- rhombohedral BiScO3 in No. 155: DFT (LDA) computed E_g^dir 2.271 eV
- In4Se3S in P3m1, -0.75% biaxial strain in the (0001) plane: PBE+D3(BJ) computed E_g^dir 0.602 eV
- monoclinic ordered In0.25Ga0.25Al0.5As0.25Sb0.75 in No. 6, +1% [010] uniaxial strain: DFT-PBEsol (remark: doubtful: the gap is so narrow that the bands may be crossed or inverted) computed E_g^dir 0.077 eV
- rhombohedral ordered Hg0.5Zn0.5S in No. 160, lattice fixed to that of CdZnS2: DFT-PBEsol computed E_g^dir 0.386 eV
- ilmenite-type LiTaO3 in R-3: DFT-r2SCAN computed E_g^dir 4.896 eV; vs experiment: LiTaO3 (R3c): smallest direct gap 4.9 eV (298 K)
- MgTe in P63mc: DFT-PBE computed E_g^dir 2.341 eV; vs experiment: MgTe (F-43m): band gap 3.6 eV
- monoclinic Tl6AsSbO6 in No. 8, at 1 gigapascals: HSE06@PBE computed E_g^dir 2.079 eV
- monoclinic Hf3Si3N8 in No. 6, lattice fixed to that of Ge3Si3N8: HSE06@PBE (remark: doubtful: a control may not isolate what it is meant to, or may not be quite as described) computed E_g^dir 2.906 eV